[BLYP] hexagonal praseodymium(III) oxide: atomic volume = 17 Å³/atom; vs experiment: Pr2O3 (P321): volume 15.40 Å³/atom (diffraction)
[AM05] Mn5Si3-type pentatitanium trisilicide: unit-cell parameter a = 7.400 Å, length of lattice vector c = 5.059 Å; vs experiment: a = 7.47 Å (hP16)